{"formula": "GaSc2N3", "sg": "No. 164", "case": "(0001)-plane biaxial strain: +1.2%", "xc": "DFT (r2SCAN)", "volume [Å³ per atom]": 10.9}
{"formula": "Al4NPAs2", "sg": "I-4", "xc": "GFN1-xTB (tight binding)", "volume [Å³ per atom]": 18.6}
{"formula": "TaTi", "sg": "No. 65", "case": "-1.6% strain applied along the [100] axis", "xc": "revPBE", "volume [Å³ per atom]": 17.9}
{"formula": "Ti2PbBaO6", "sg": "No. 107", "xc": "PET-OMat-S+D3(BJ) (machine-learned potential)", "volume [Å³ per atom]": 13.0}
{"formula": "Ga2ScBN4", "sg": "Cm", "xc": "MACE-MPA-0 (machine-learned potential)", "volume [Å³ per atom]": 10.7}
{"formula": "V2SiN2S2", "sg": "No. 187", "xc": "MACE-MPA-0 (machine-learned potential)", "volume [Å³ per atom]": 11.7}
{"formula": "CoRh", "sg": "No. 166", "case": "(0001)-plane biaxial strain: -1.5%", "xc": "DFT (PBE)", "volume [Å³ per atom]": 12.5}
{"formula": "K2Te", "sg": "No. 194", "xc": "DFT-LDA", "volume [Å³ per atom]": 34.0, "observed": "K2Te (Fm-3m): volume = 45.15 Å³/atom (diffraction)"}
{"formula": "B2 MgLa", "sg": "Pm-3m", "xc": "WC", "volume [Å³ per atom]": 29.9, "observed": "volume = 31.17 Å³/atom (diffraction)"}
{"formula": "ordered Sn0.5Si0.5Se2", "sg": "No. 3", "xc": "MACE-MPA-0 (machine-learned potential)", "volume [Å³ per atom]": 29.8}
{"formula": "LiBiO3", "sg": "R3c", "case": "at 12 GPa", "xc": "DFT-LDA", "volume [Å³ per atom]": 10.3}
{"formula": "HfPbLa2O6", "sg": "No. 148", "case": "under 3 GPa pressure", "xc": "r²SCAN+SOC", "volume [Å³ per atom]": 15.7}